With r²SCAN, we obtain for Ba2ZnO2I2 (space group C2/m) a cell length a of 12.20 Å, a b lattice parameter of 4.400 Å, an angle β between the conventional lattice vectors a and c of 123.0 ° and a ⟨dNN⟩ (Ba site, 3-fold coordination) of 2.632 Å.
With r²SCAN, we obtain for orthorhombic ZnGeN2 (space group Pna21, No. 33) a cell length a of 5.447 Å, a b lattice parameter of 6.425 Å, a lattice parameter c of 5.188 Å, a theoretical density of 6.074 g/cc and an avg. NN distance rNN of 1.898 Å. In the lab, it shows a = 5.45 Å (powder, neutron diffraction, on the paper's own axes).
Calculations on Rb2SiCl6 (space group Fm-3m) with HSE06 yield a cell length a of 10.03 Å, a theoretical density of 2.713 g/cc and an avg. NN distance rNN of 2.514 Å.
Calculations on As2 La1 Ni1 Pd1 (space group I-4m2, No. 119) (biaxially strained by +0.5% in the (110) plane) with GGA-PBEsol yield a cell length a of 4.197 Å, a lattice parameter c of 10.23 Å, a theoretical density of 8.365 g/cc, an avg. NN distance rNN of 2.604 Å, a distance from palladium to the closest atom in its first coordination shell of 2.450 Å and a largest Pd–ligand distance in the first coordination shell of 2.450 Å.
Calculations on In2PSb (space group R3m) with r²SCAN yield a cell length a of 4.404 Å, a lattice parameter c of 43.31 Å, a theoretical density of 5.236 g/cc and an avg. NN distance rNN of 2.650 Å.
With r²SCAN, we obtain for half-Heusler LaPtBi (space group F-43m) a cell length a of 6.939 Å, a theoretical density of 10.80 g/cc, an avg. NN distance rNN of 3.005 Å and an average nearest-neighbor distance around Pt (CN = 8) of 3.005 Å. Experiment gives it a = 6.83 Å.
With r²SCAN, we obtain for Rb2TeBr4I2 (space group I4/m) a cell length a of 7.789 Å, a lattice parameter c of 11.60 Å, a theoretical density of 4.116 g/cc and an avg. NN distance rNN of 2.978 Å.
With r²SCAN, we obtain for As3 Sb1 Sn2 Zn2 (space group C2, No. 5) (biaxially strained by -1.6% in the (001) plane) a cell length a of 13.17 Å, a b lattice parameter of 5.880 Å, a lattice parameter c of 6.046 Å, a theoretical density of 5.651 g/cc, an avg. NN distance rNN of 2.510 Å and a distance from zinc to the closest atom in its first coordination shell of 2.453 Å.
Calculations on Ag1 Au1 Sc1 (space group I4mm, No. 107) ([110] axis strained uniaxially by +1%) with r²SCAN yield a cell length a of 3.557 Å, a lattice parameter c of 8.779 Å, a theoretical density of 10.46 g/cc, an avg. NN distance rNN of 2.866 Å, a distance from gold to the closest atom in its first coordination shell of 2.858 Å and a largest Au–ligand distance in the first coordination shell of 3.008 Å.
With r²SCAN, we obtain for Sr2Au2PAs (space group P-6m2) a cell length a of 4.419 Å, a lattice parameter c of 8.504 Å, a theoretical density of 7.794 g/cc and an avg. NN distance rNN of 2.801 Å.
With r²SCAN, we obtain for Ge1 O4 Sr2 (space group P21/c, No. 14) a cell length a of 5.844 Å, a b lattice parameter of 7.218 Å, a lattice parameter c of 11.10 Å, a theoretical density of 4.964 g/cc, an avg. NN distance rNN of 1.954 Å and an angle β between the conventional lattice vectors a and c of 116.9 °.
With r2SCAN+D3(BJ), we obtain for F6 Ge4 S1 (space group R3, No. 146) (under 1.5 GPa) a cell length a of 8.285 Å, a lattice parameter c of 9.105 Å, a theoretical density of 4.018 g/cc, an avg. NN distance rNN of 1.927 Å, a distance from germanium to the closest atom in its first coordination shell of 1.828 Å and a largest Ge–ligand distance in the first coordination shell of 2.029 Å.